Calculated properties

DFT (PBEsol) gives MnCs3Cl5 (space group I4/mcm) a magnetic moment of 0.56 μB/atom. DD-PBE0 predicts that C12H10Cl2ZnN2O4 (space group P-1) (under uniaxial strain of +3% in the [100] direction, other dimensions fixed) has a calculated minimum direct energy gap of 5.622 eV. SevenNet-l3i5 (machine-learned potential) gives Ti2TaNbNi2Ge10 (space group I4/mmm) an atomic volume of 16.5 Å³ per atom. In the lab, AgAlSe2 (I-42d) shows a volume of 23.83 Å³/atom (diffraction). HSE06 hybrid DFT gives AgAlSe2 (space group P42/m) an atomic volume of 32.6 Å³ per atom. HSE06 hybrid DFT predicts that Ni3PdTi2HfP4 (space group Pm) ((001) biaxial strain, ε = +1%) has an atomic volume of 14.2 Å³ per atom. HSE06 hybrid DFT predicts that RbTiPO5 (space group Pna21) (at 10 GPa) (remark: doubtful) has a hole conductivity effective mass (directional harmonic mean) of 1.703 m_e. Experimentally, unstrained PtS (P42/mmc) has a volume of 18.36 Å³/atom (diffraction). PET-OMAD-S (machine-learned potential) gives PtS (space group P42/mmc) (+0.75% biaxial strain in the (001) plane) an atomic volume of 18.4 Å³ per atom. r2SCAN meta-GGA gives CuAlBaS3 (space group Cmcm) an onset energy of strong light absorption (abs. coeff. 10/μm) of 2.680 eV, a spectral reflectance at 589 nm of 23.74 %, a refractive index n (λ = 589 nm) of 2.897, an optical extinction coefficient at a wavelength of 589 nm of 0.102, a refractive index n (λ = 193 nm) of 2.586 and an optical extinction coefficient at a wavelength of 193 nm of 1.703. r2SCAN meta-GGA gives Ga2CoHf (space group Cmcm) ((100) biaxial strain, ε = -1%) an average DOS within approximately ±0.2 eV of the Fermi level of 0.430 states/eV per atom, a strain energy of 2.226 meV atom⁻¹ and an average of the two in-plane principal stresses (tension taken as positive) of -2.425 GPa. r2SCAN meta-GGA gives AlPt3 (space group Cmmm) an atomic volume of 14.9 Å³ per atom. PET-OMat-S (machine-learned potential) gives Ga5AlCu2La2 (space group Amm2) (-2.4% [001] uniaxial strain) an atomic volume of 19.4 Å³ per atom. MS0 predicts that Si2C3 (space group C2/m) has an onset energy of strong light absorption (abs. coeff. 10/μm) of 3.108 eV, a spectral reflectance at 589 nm of 26.41 %, a refractive index n (λ = 589 nm) of 3.114, an optical extinction coefficient at a wavelength of 589 nm of 0.000, a refractive index n (λ = 193 nm) of 3.249 and an optical extinction coefficient at a wavelength of 193 nm of 1.778. PET-OMat-S (machine-learned potential) predicts that Hf7P3 (space group P63mc) has a formation energy from the elements of -0.85 eV/atom. r2SCAN meta-GGA gives FePdSrAs2 (space group F222) a calculated band-gap energy of 0.00 eV. DFT (PBEsol) gives Sn3Pd7 (space group C2/m) a lowest optical-branch frequency at the BZ center (negative for an imaginary mode) of 60.77 cm^-1. DFT (PBEsol) gives HgAgKS2 (space group P1) a total energy with respect to the C2/m-ordered phase of 5.659 meV atom⁻¹.